PBEsol run on Fe1 Mn1 Ni2 (I-4m2, #119) (remark: not the ground state) finished: net magnetic moment = 0.54 μB/atom
LAK run on Ge2Si3 (Imm2) (remark: doubtful: it includes the strain energy of another functional's geometry) finished: formation energy = 0.04 eV/atom
PET-MAD-S 1.6 (machine-learned potential) run on zinc-blende InP (F-43m, #216) finished: shear modulus (Hill average) = 29.85 GPa, Young's modulus (Hill average) = 77.57 GPa, elastic constant C11 = 89.18 GPa, elastic constant C12 = 52.10 GPa, elastic constant C44 = 41.07 GPa, Poisson's ratio (Hill average) = 0.299; vs observed: shear modulus = 33 GPa, Young's modulus = 86 GPa, C11 = 102.2 GPa (zinc blende, 300 K), C12 = 57.6 GPa (single crystal, 298 K), C44 = 45.6 GPa, Poisson's ratio = 0.36
HSE06@PBE run on Ba2 Br5 Cs1 (I4/mcm, #140), same cell size and shape as CsPb₂Br₅ finished: computed smallest direct gap = 5.408 eV
r2SCAN run on N4 Nb1 Zr3 (Cmmm, #65) finished: density of states within about 0.2 eV of the Fermi level = 0.365 states/eV per atom
SevenNet-l3i5 (machine-learned potential) run on In1 Li1 Te2 (R-3m, #166) (remark: without LO-TO splitting) finished: highest zone-center phonon frequency = 163 cm-1
PBE run on S1 Sn1, two-dimensional crystal finished: ionization energy = 4.62 eV
r2SCAN+D3(BJ) run on Hg1 Pb1 S2 (R3m, #160), at 1.5 GPa finished: change in volume = -2.162 %
GFN1-xTB (tight binding) run on As2 In6 P3 Sb1 (P31m, #157), ε_biax = +1% in the (0001) plane (remark: without LO-TO splitting) finished: highest zone-center phonon frequency = 323 cm-1
WC run on Co3 Pd3 Pt2 (P4mm, #99) finished: net magnetic moment = 0.88 μB/atom
SCAN run on GaB3N2As2 (P3m1) finished: density of states within about 0.2 eV of the Fermi level = 0.126 states/eV per atom
PBEsol run on As5 La3 Sc2 (C2/m, #12), at 6 GPa finished: volume = 23.3 Å³/atom
rev-vdW-DF2 run on F2 Ge2 O1 (C2/m, #12), ε_biax = -1.5% in the (001) plane finished: energy relative to the unstrained cell = 1.218 meV/atom, mean in-plane stress, positive in tension = -0.425 GPa
LDA run on La1 Se4 V1 (P-6m2, #187) (remark: doubtful) finished: density of states at the Fermi level = 0.781 states/eV per atom
PBE run on ThMn12-type LuTiFe₁₁ (Imm2, #44) finished: largest spin moment on one atom = 2.460 μB
EAM (force field) run on Co2 Cu1 (I4/mcm, #140) finished: lowest optical phonon at the zone centre (negative if imaginary) = -70.53 cm⁻¹
PBE run on tetragonal HfO₂, uniaxially strained by -1.5% along [100] finished: volume = 11.4 Å³/atom; vs observed: unstrained HfO2 (P21/c): volume = 11.53 Å³/atom (diffraction)
HSE06@PBE run on Ge1 Se1, two-dimensional crystal finished: computed band gap = 1.26 eV
AM05 run on Ag3 Au1 Ga1 In3 (Amm2, #38) finished: formation energy = -0.04 eV/atom
PBEsol run on Al1 S3 Y1 (R32, #155) finished: mean electron effective mass = 0.67 m_e
PET-OMat-S (machine-learned potential) run on Al1 As2 Ga2 Sb1 (P3m1, #156) finished: shear modulus (Hill average) = 33.44 GPa, Young's modulus (Hill average) = 83.37 GPa, elastic constant C11 = 104.3 GPa, elastic constant C12 = 32.35 GPa, elastic constant C13 = 26.28 GPa, elastic constant C33 = 115.1 GPa
PBE+D2 run on GeSc4Te7 (P-3m1) (remark: doubtful: it includes the strain energy of another functional's geometry) finished: formation energy = -0.96 eV/atom
PET-OMat-S (machine-learned potential) run on Al4 C2 Sn1 (R3m, #160) finished: volume = 15.8 Å³/atom
PBEsol run on Cd1 La2 Mo1 O6 (R-3, #148), ε_biax = -3% in the (0001) plane finished: density of states within about 0.2 eV of the Fermi level = 0.454 states/eV per atom, spin polarisation near the Fermi level = 100 %, largest spin moment on one atom = 0.937 μB, mean in-plane stress, positive in tension = -8.271 GPa